formula	symmetry	system	functional	average volume per atom [Å3/atom]	expt.
VMn₃Se₈	P3̄m1, no. 164	-	r2SCAN+rVV10	21	-
FeCo3B2	Fmm2	-	DFT (r2SCAN)	9	-
ZrAl₂ (zirconium dialuminide)	P6/mmm, no. 191	uniaxial [11̄00] strain of -4.5%	SCAN	18	-
CuPdLa₂Ge₂	P6̄m2, no. 187	uniaxial [11̄00] strain of +0.8%	r2SCAN+SOC	23	-
MoV₂O₈	Cmm2, no. 35	uniaxial [100] strain of +1%	MACE-MPA-0 (machine-learned potential)	14	unstrained MoV2O8 (Cmm2): volume = 13.18 Å³/atom (diffraction)
CsHS (cesium hydrosulfide)	P2₁/m, no. 11	biaxially strained by +0.5% in the (010) plane	DFT (r2SCAN)	31	-
Hf5ZrC2	C2/m	-	DFT (r2SCAN)	18	-
MnW₃Ta₂	R3̄m, no. 166	-	DFT (r2SCAN)	16	-